## Sr₈Ru₄WTeO₂₄ (#10)
r²SCAN results
crystal density: 6.12 g cm⁻³
energy above the lowest-energy combination of other phases: 27 meV atom⁻¹
cohesive energy Ec: 5.35 eV per atom

## Bi₂O₃ (#15)
r²SCAN results
G-modulus: 23 GPa
Young's modulus: 61 GPa
experiment: Bi2O3 (β (tetragonal)): Young's modulus 90 GPa (490 nm film on fused quartz, (021) oriented, nanoindentation)

## Co₃Rh₂Pt (#182)
r²SCAN results
bulk modulus B0: 238 GPa

## Mn4NiSiB2 (I4/mcm)
r²SCAN results
bulk modulus B0: 156 GPa

## CaMoO₃ (#62)
r2SCAN+rVV10 results
calculated electronic band gap: 0.00 eV

## ZnPtCrO3 (R-3m)
r2SCAN+U results
formation energy from the elements: -1.60 eV per atom

## Mg₃PN (#167)
r²SCAN results
crystal density: 2.72 g cm⁻³
energy above the lowest-energy combination of other phases: -18 meV atom⁻¹
cohesive energy Ec: 3.55 eV per atom

## SbO₂ (#160)
a learned potential, on a structure that the potential relaxed and DFT didn't results
mean atomic volume of the structure optimised with a machine-learned potential and not with DFT: 16.09 Å³/atom
MLIP formation energy (MLIP-relaxed structure, no DFT relaxation): -1.426 eV per atom
MLIP energy above competing phases (MLIP-relaxed structure, no DFT relaxation): 173 meV atom⁻¹
experiment: Sb2O4 (phase not stated): formation enthalpy -908 kJ/mol (298 K); SbO2 (Pna21): volume 12.81 Å³/atom (diffraction)

## CsK2LiGe2Si2 (Pnma)
HSE results
calculated electronic band gap: 1.91 eV

## MgBeB₄C₄ (#8)
HSE results
calculated Eg (direct): 1.85 eV

## La₃MoAs₅ (#90)
r2SCAN+rVV10 results
crystal density: 6.31 g cm⁻³
energy above the lowest-energy combination of other phases: 120 meV atom⁻¹
cohesive energy Ec: 4.98 eV per atom
DOS at EF: 0.11 per eV per atom

## Hf₅Zn₄ (#139)
r²SCAN results
bulk modulus B0: 122 GPa

## α-Zn3(PO4)2 (C2/c)
HSE results
calculated electronic band gap: 5.57 eV

## InMo₃F₁₂ (#148)
r²SCAN results
crystal density: 4.60 g cm⁻³
energy above the lowest-energy combination of other phases: 4 meV atom⁻¹
cohesive energy Ec: 4.49 eV per atom

## Ti₂VCN₂ (#71)
r²SCAN results
maximum atomic magnetic moment μ_max: 1.19 μ_B
spontaneous magnetization: 0.00 T
absolute value of the spin polarization at EF: 0.00 %
energy advantage of parallel spin alignment over the best alternative arrangement: -155 meV per magnetic atom

## α-Bi
r2SCAN+rVV10 results
crystal density: 9.77 g cm⁻³
energy above the lowest-energy combination of other phases: 0 meV atom⁻¹
cohesive energy Ec: 2.55 eV per atom
DOS at EF: 0.07 per eV per atom
experiment: density 9.78 g/cm³ (rhombohedral, 293 K), cohesive energy 207.1 kJ/mol (enthalpy of atomization at 298 K)

## Ti₅Te₆ (#15)
r2SCAN+rVV10 results
remark: the magnetic order is undecided
net magnetization: 0.00 Bohr magnetons per atom

## LiY₂TaS₆ (#14), NSP calculation
r2SCAN+rVV10 results
formation energy from the elements: -1.84 eV per atom

## BaSr3Ti2Tc2O12 (P4/mmm), (110) surface
r²SCAN results
surface energy: 1.26 J/m2

## LuScVFe₃ (#160), (10-11) facet
r²SCAN results
surface energy: 2.01 J/m2

## CuFeO(AsO4) (Pnnm)
r²SCAN results
energy by which the lowest altermagnetic ordering is favored over its best non-AM competitor: -64.5 meV per magnetic atom

## NiZr₂O₅ (#2)
r2SCAN+U results
atomic volume: 11.2 Å³/atom

## Ti2WB2C2 (P-6m2)
r²SCAN results
G-modulus: 146.4 GPa
Young's modulus: 376 GPa

## CdBr₂Cl₃ (#2)
r2SCAN+rVV10 results
crystal density: 3.72 g cm⁻³
energy above the lowest-energy combination of other phases: 45 meV atom⁻¹
cohesive energy Ec: 2.09 eV per atom

## Hg2AuGaTe4 (I-42m)
r2SCAN+rVV10 results
net magnetization: 0.00 Bohr magnetons per atom

## NaSc₃Ti₅V₆N₁₅ (#5)
GGA-PBEsol results
remark: the magnetic order is undecided
maximum atomic magnetic moment μ_max: 0.34 μ_B
spontaneous magnetization: 0.00 T
absolute value of the spin polarization at EF: 0.00 %
energy advantage of parallel spin alignment over the best alternative arrangement: -1 meV per magnetic atom

## YZnGaO₄ (#62)
r²SCAN results
formation energy from the elements: -2.57 eV per atom

## C₁₂N (#148), (0001) facet
r2SCAN+rVV10 results
surface energy: 0.21 J/m2

## TiO(OH) (#62), double counting: following, bands: pbesol, kelvin: 600
PBEsol+DMFT at 600 K, paramagnetic results
PM-phase electronic gap within DMFT: 1.1 eV
max. long-lived local moment mz (DMFT, PM phase): 0.96 μ_B
max. local √⟨m_z²⟩ (DMFT): 1.32 μ_B

## Cu₂Mo₂O₅ (#14)
r²SCAN results
crystal density: 6.45 g cm⁻³
energy above the lowest-energy combination of other phases: 82 meV atom⁻¹
cohesive energy Ec: 5.26 eV per atom
DOS at EF: 0.20 per eV per atom

## InGeSb (#62), pair: In Sb
a learned potential results
ML-potential energy change for the most favourable interchange of two atoms (ML-relaxed cells, not DFT-relaxed): 1.49 eV
energy above the parent crystal of the most favorable other chemical ordering, from a machine-learning interatomic potential in cells optimized by it and not by DFT (smallest cells, or any if clearly below the parent): 6 meV atom⁻¹

## Ba₂Sc₂Te₅ (#71)
r²SCAN results
calculated Eg (direct): 0.64 eV